Simulation summary

When Mg2IrZnO6 (R3) (+4.5% shear strain between [11-20] and [0001]) is calculated with PBEsol, the near-Fermi-level density of states (DOS, window half-width ≈ 0.2 eV) is 0.696 states/eV per atom, the E(ε) − E(0) is 3.048 meV atom⁻¹ and the stress in shear is 2.054 GPa.
We ran PBEsol on orthorhombic NiAg (Pmma, #51) and found that its near-Fermi-level density of states (DOS, window half-width ≈ 0.2 eV) is 1.401 states/eV per atom, its DOS spin polarization near EF is -58.16 %, its isotropic shear modulus μ (Hill approximation) is 39.20 GPa, its Hill Young's modulus EH is 108.5 GPa, its largest atomic spin magnetic moment is 0.283 μB and its Voigt-Reuss-Hill Poisson ratio ν_VRH is 0.385.
We ran PBEsol on tetragonal BaMg2LaFe (P4/mmm, #123) and found that its near-Fermi-level density of states (DOS, window half-width ≈ 0.2 eV) is 0.924 states/eV per atom, its isotropic shear modulus μ (Hill approximation) is 22.82 GPa, its Hill Young's modulus EH is 57.03 GPa, its elastic stiffness coefficient c11 is 75.18 GPa, its elastic stiffness coefficient c12 is 2.80 GPa and its elastic stiffness coefficient c13 is 19.97 GPa.
When orthorhombic LaVO3 (Imma, #74) is calculated with WC, the near-Fermi-level density of states (DOS, window half-width ≈ 0.2 eV) is 0.754 states/eV per atom and the largest atomic spin magnetic moment is 1.143 μB. In experiments on LaVO3 (distorted perovskite, Pnma), the ordered moment is 1.3 μB (for V, neutron scattering).